BiTe$_2$Cl$_4$ (#2) by MN12-SX -> computed energy band gap 1.79 eV
GaBN$_2$ (#115) by optB88-vdW (remark: without LO-TO splitting) -> maximum zone-center phonon frequency (no LO-TO splitting) 925 cm^-1
Sc$_2$Ti$_2$BiSb (#65) by DFT (r2SCAN) -> volume 21.5 Å³/atom
Hf2Ti4NiSb (Pm), +0.8% biaxial strain in the (100) plane by DFT (r2SCAN) -> unit cell dimension a 5.159 angstrom, b lattice parameter 5.204 angstrom, c 5.293 angstrom, crystal density 8.516 g cm⁻³, ⟨d$_{NN}$⟩ 2.593 angstrom, shortest Ti–neighbor distance in the first coordination shell 2.477 angstrom
Y$_2$IrCu$_3$ (#166) by DFT (r2SCAN) -> E$_{form}$ -0.42 eV per atom
InGa$_3$S$_4$ (#160) by r²SCAN+D4 -> harmonic average of the effective mass of holes over crystal directions 0.449 m_0
HgInBr4 (P-1), on the lattice of HgGaBr4 by r²SCAN+D3(BJ) -> ⟨d$_{NN}$⟩ 2.527 angstrom, mean In-site bond distance (CN = 4) 2.520 angstrom
Ba$_2$ScAuSe$_6$ (#225) by DFT (r2SCAN) -> N(E) within ~0.2 eV of E$_F$ 0.635 states/eV per atom
Ni$_4$BSi (#123) by DFT-PBEsol (remark: without LO-TO splitting) -> maximum zone-center phonon frequency (no LO-TO splitting) 517 cm^-1
Sn$_4$GeSi$_3$ (#8), (001)-plane biaxial strain: -0.8% by DFT (r2SCAN) -> volume 27.2 Å³/atom
Mg5RhAg (P4/mmm) by hybrid DFT (HSE06) -> N(E) within ~0.2 eV of E$_F$ 0.335 states/eV per atom, G$_{VRH}$ 21.81 GPa, Young's modulus E in the Hill approximation 58.05 GPa, elastic tensor component C$_{11}$ 97.92 GPa, elastic tensor component C$_{12}$ 29.71 GPa, elastic tensor component C$_{13}$ 46.78 GPa
Ag6SO6 (R-3) by DFT (r2SCAN) (remark: doubtful: the gap is so narrow that the bands may be inverted) -> harmonic average of the effective mass of holes over crystal directions 1.570 m_0
AuCuIn$_2$Bi$_4$ (#156), (0001)-plane biaxial strain: +0.5% by DFT (r2SCAN) -> N(E) within ~0.2 eV of E$_F$ 0.475 states/eV per atom, strain energy per atom 0.228 meV atom⁻¹, average in-plane stress (tensile positive) 0.326 GPa
TaMo$_3$Se$_6$Te$_2$ (#8), uniaxial strain ∥ [100]: +1% by r²SCAN+D3(BJ) -> maximum first-shell Mo–neighbour separation r$_{max}$ 2.728 angstrom, mean transverse strain ε$_{trans}$ -0.098 %
Ag$_6$Ge$_2$O$_7$ (#4), uniaxial strain ∥ [001]: +1% by hybrid DFT (HSE06) -> volume 15.1 Å³/atom [expt.: unstrained Ag6Ge2O7 (P21): volume = 14.50 Å³/atom (diffraction)]
SnSi4C (P3m1), -3% biaxial strain in the (0001) plane by v2-sregTM -> N(E) within ~0.4 eV of E$_F$ 0.244 states/eV per atom
MnBeSe$_2$ (#122) by PET-OMat-S (machine-learned potential) (remark: not the ground state; without LO-TO splitting) -> maximum zone-center phonon frequency (no LO-TO splitting) 472 cm^-1
Sb$_4$Se$_3$ (#166) by PET-OMAD-S (machine-learned potential) -> G$_{VRH}$ 16.98 GPa, Young's modulus E in the Hill approximation 44.45 GPa, elastic tensor component C$_{11}$ 68.49 GPa, elastic tensor component C$_{12}$ 26.19 GPa, elastic tensor component C$_{13}$ 31.88 GPa, elastic tensor component C$_{33}$ 41.43 GPa
CaSnO$_3$ (#148), (0001)-plane biaxial strain: -3% by DFT-PBEsol (remark: doubtful) -> harmonic average of the effective mass of holes over crystal directions 2.376 m_0
rock-salt RbCl (#225) by DFT-PBEsol -> mean clamped-ion dielectric constant 2.394, orientationally averaged refractive index in the long-wavelength limit 1.547, optical birefringence (extraordinary minus ordinary) 0.000 [expt.: electronic permittivity = 2.19, refractive index = 1.493 (cubic, at 589 nm, 298 K)]
MgCdZn$_3$Se$_5$ (#44) by DFT-PBEsol -> E$_{form}$ -0.74 eV per atom
NbRu$_5$Ge$_4$ (#123) by PET-OMat-S (machine-learned potential) -> elastic tensor component C$_{44}$ 46.55 GPa, Poisson's ratio (Voigt–Reuss–Hill average) 0.351, polycrystalline longitudinal sound velocity 5.416 km/s, transverse sound velocity v$_t$ of the polycrystalline aggregate 2.595 km/s, Debye temperature (elastic) 357.2 K
RbGaHf$_2$O$_6$ (#123), under an applied pressure of 2.5 GPa by HSE06@PBE -> computed smallest valence-to-conduction band gap at the same k-point 3.469 eV
NiAgAu$_2$In$_2$ (#156) by PET-OMat-S (machine-learned potential) (remark: without LO-TO splitting) -> maximum zone-center phonon frequency (no LO-TO splitting) 156 cm^-1